DFT results

r²SCAN predicts that a (110) slab of sodium chloride NaCl (6.0 Å slab) has an electron affinity of 1.58 eV. Experimentally, NaCl (Fm-3m) has an electron affinity of 0.5 eV.
PBEsol predicts that a (11-20) slab of Ca2Cl3Br (P-6m2) (7.1 Å slab) has an ionization potential of 6.34 eV.
PBEsol gives a tantalum-on-molybdenum substitution (site 1 of 2) in tungsten molybdenum nitride WMoN2 (P3m1) (x_Ta = 25%) a lattice constant a of 2.844 Å, a lattice constant c of 11.45 Å, a mean distance from the doped site to its 6 nearest neighbours of 2.183 Å and a change in volume per atom of 0.987 %.
HSE03 predicts that Al4P3As (P-4m2) (biaxially strained by +1.5% in the (001) plane) has a computed widest gap near the Fermi level of 1.919 eV and a computed gap between filled and empty levels of 1.919 eV.
revPBE gives a (100) slab of hafnium iridium silicide HfIrSi2 (Pmn2_1) (6.1 Å slab) a work function of 4.32 eV.
optB86b-vdW predicts that GeSi3 (C2/m) has a volume of 21.1 Å³ per atom.
PBEsol predicts that the tantalum tungsten oxide TaWO4 (Cmmm) has an energy of formation of -2.27 eV per atom.
HSE03 gives a (100) slab of hafnium titanium oxide HfTiO4 (I-4m2) (7.8 Å slab) an ionization potential of 7.71 eV.
PBE predicts that TiMoCu2 (Pmn21) has a density of states within about 0.2 eV of the Fermi level of 1.124 states/eV per atom.
r²SCAN+D4 predicts that a neutral bismuth antisite on the antimony site (site 3 of 3) in BiSb3SeTe5 (Cm) (30-atom cell, chemical potentials of the pure elements) (remark: doubtful: it includes the strain energy of another functional's geometry) has a defect formation energy of -0.35 eV.
PBEsol+D3 gives CuAu-ordered GaInP2 an elastic Debye temperature of 345.1 K.
PBEsol predicts that the sodium silver indium sulfide NaAg2In3S6 (C2/m) has a volume of 19.6 Å³ per atom.
PBE gives NiCo2SiGe (P-6m2) a volume of 12.4 Å³ per atom.
LDA predicts that H5AsP2O10 (P-1) has a volume of 9.2 Å³ per atom.
PBE predicts that the La-Y-Al compound La3YAl8 (P-4m2) has a volume of 22.0 Å³ per atom.
PBEsol gives a (11-20) slab of Mg2PCl (P-6m2) (4.5 Å slab) an ionization potential of 5.29 eV.
PW91 predicts that a slab cut parallel to the (10-10) plane of Fe-Ni compound Fe2Ni (around 10 Å thick, {211} surface in the parent cubic setting) has a density of states within about 0.2 eV of the Fermi level of 1.064 states/eV per atom, a spin polarisation near the Fermi level of -63.29 % and a largest spin moment on one atom of 2.820 μB.
PBEsol predicts that the (001) surface of W2MoSi6 (C222) (19.8 Å film) has a mean distance to the nearest neighbour of 2.513 Å, a distance between the film's outermost nuclei of 17.69 Å and a shortest distance between two atoms of 2.427 Å.
rev-vdW-DF2 gives a (10-11) slab of barium nitride Ba2N (R-3m) (10.1 Å slab) a density of states within about 0.2 eV of the Fermi level of 0.522 states/eV per atom.
PBEsol predicts that a (100) slab of strontium iron palladium germanide SrFePdGe2 (I-4m2) (4.2 Å slab) has a net moment of 0.44 μB per atom.
PBE+D3(BJ) predicts that a sheet of 4H-SnS2 (P63mc) (3 layers) has a cleavage energy of 0.34 J/m².
PBE+D3(BJ) predicts that In substituting for Hg in HgMgSeTe (R3m) (25% In) has a computed widest gap near the Fermi level of 0.309 eV and a computed gap between filled and empty levels of 0.000 eV.
r²SCAN gives a phosphorus-on-carbon substitution (site 2 of 2) in Ge5C3 (Pmm2) (x_P = 16.7%) a density of states within about 0.4 eV of the Fermi level of 0.148 states/eV per atom.
revPBE predicts that the (110) surface of B2 NiAl (Pm-3m) (4.1 Å film) has a work function of 4.45 eV. Experiment gives it a work function of 4.8 eV (single crystal, (110) face).